First-principles data

Crystal; Space group; Case; Theory; Remark; Result; lab value
Nb7C2N5; Immm, orthorhombic; ordered Immm structure with 43% unlike-atom pairs; PBEsol; -; formation energy -1.06 eV/atom; -
CuCr2IO6; R3, rhombohedral; -; CHGNet 0.3.0 (machine-learned potential); without LO-TO splitting; highest zone-center phonon 556 cm-1; -
Sc3CoPt2; P4/mmm, tetragonal; under biaxial strain of +1.5% in the (001) plane; PBEsol; -; volume 16.7 Å³/atom; -
Pt8Zr; I4/mmm, tetragonal; -; r²SCAN; -; "density 19.39 g/cm³; mean distance to the nearest neighbour 2.795 Å; lattice constant a 8.442 Å; lattice constant c 3.970 Å; mean distance from the Zr site to its 12 nearest neighbours 2.799 Å"; a = 8.411, c = 3.96 Å (polycrystal, X-ray diffraction at room temperature)
ScGaBr6; Fm-3m, cubic; in the unit cell of YGaBr6; LDA; -; calculated band gap 0.00 eV; -
Ga4PAsSb2; Cm; -; r²SCAN; -; "shortest distance from P to its first shell of neighbours 2.360 Å; longest distance from P to its first shell of neighbours 2.471 Å"; -
AgCuNiSn; Pmmm; -; PET-OMat-S (machine-learned potential); -; formation energy 0.01 eV/atom; -
YPb3; Pm-3m, cubic; -; PET-MAD-S 1.6 (machine-learned potential); -; volume 28.8 Å³/atom; volume 28.05 Å³/atom (diffraction)
Mg2AgH5; Cmcm, orthorhombic; -; r²SCAN; -; hole mass (harmonic mean over directions) 0.521 m_e; -
AgSbS16F6; C2/c, monoclinic; P = 1 GPa; rVV10; without LO-TO splitting; highest zone-center phonon 591 cm-1; -
CaLaGaSi; Amm2, orthorhombic; -; vdW-DF3-opt1; -; formation energy -0.65 eV/atom; -
Co4Pt5Ni; P2/m, monoclinic; -; PET-OMat-S (machine-learned potential); -; "shear modulus (Hill average) 95.91 GPa; Young's modulus (Hill average) 240.8 GPa; Poisson's ratio (Hill average) 0.255; longitudinal speed of sound in a polycrystal 4.308 km/s; transverse speed of sound in a polycrystal 2.470 km/s; elastic Debye temperature 343.8 K"; -
TiVCr2N4; Pmmm; -; MACE-MPA-0 (machine-learned potential); -; volume 8.6 Å³/atom; -
SrMg2SnGe; I4mm, tetragonal; -; vdW-DF2; doubtful: the average over energy may be far from the value at the Fermi level itself, and can even change the other way; density of states within about 0.4 eV of the Fermi level 0.336 states/eV per atom; -
HfTaV2O6; R3, rhombohedral; P = 5 GPa; CHGNet 0.3.0 (machine-learned potential); -; volume 11.6 Å³/atom; -
Ti5NbCo6; Immm, orthorhombic; -; PBEsol; -; volume 12.7 Å³/atom; -
Ba3La6CoCu2; P-31m, trigonal; -; MACE-MPA-0 (machine-learned potential); -; volume 39.2 Å³/atom; -
chalcopyrite CuAlS2; I-42d, tetragonal; -; HSE06+BSE; -; refractive index at 589 nm with excitons 2.558; refractive index 2.4 (chalcopyrite)
CdHfSiO5; C2/c, monoclinic; -; PBEsol; -; volume 12.6 Å³/atom; -
MgCu2-type PuAl2; -; -; PBEsol; not the ground state; magnetic moment 1.83 μB/atom; -
ordered Cd0.25Zn0.75Pt; I4/mmm, tetragonal; -; MACE-MPA-0 (machine-learned potential); -; formation energy -0.49 eV/atom; -
stannite Cu2CdSnS4; I-42m; +0.5% uniaxial strain along [110]; PET-OMat-S (machine-learned potential); -; "energy relative to the unstrained cell 0.113 meV/atom; uniaxial stress, positive in tension 0.338 GPa"; -
GeFe2O4; Fd-3m; -3% biaxial strain in the (111) plane; r²SCAN; -; "lattice constant a 8.333 Å; density 5.719 g/cm³; mean distance to the nearest neighbour 1.861 Å; shortest distance from Fe to its first shell of neighbours 2.089 Å; longest distance from Fe to its first shell of neighbours 2.143 Å; strain normal to the (111) plane 3.925 %"; "unstrained GeFe2O4 (Fd-3m): a = 8.405 Å (8 K, synchrotron X-ray powder diffraction); unstrained GeFe2O4 (spinel, Fd-3m): density 5.55 g/cm³"
ZnGaAlS4; I-4, tetragonal; under biaxial strain of +2.4% in the (001) plane, other dimensions fixed; PBEsol; -; electron effective mass 0.24 m_e; -
SrCa4Bi2O2; Pmm2, orthorhombic; -; PBEsol; -; bulk modulus 52 GPa; -
Ta5Au3; P4/mmm; -; HSE06; -; density of states within about 0.2 eV of the Fermi level 0.492 states/eV per atom; -
RbRuO3; P2_1/c, monoclinic; -; PBEsol; not the ground state; formation energy -1.24 eV/atom; -
ErAgTe2; P-42_1m, tetragonal; -; N12-SX; -; largest spin moment on one atom 2.983 μB; -
RuCuAl2; P4/mmm, tetragonal; -; PET-OMat-S (machine-learned potential); -; volume 13.4 Å³/atom; -
C31H19N3; Cc; -0.5% biaxial strain in the (001) plane; rVV10; -; "hole mass (harmonic mean over directions) 3.831 m_e; energy relative to the unstrained cell 0.013 meV/atom; mean in-plane stress, positive in tension -0.064 GPa"; -
YUBi2; P4/mmm, tetragonal; -; PBEsol; -; lowest optical phonon at the zone centre (negative if imaginary) 44.21 cm⁻¹; -
Al2Si4Se11; P-1, triclinic; -; r2SCAN+D3(BJ); -; formation energy -0.49 eV/atom; -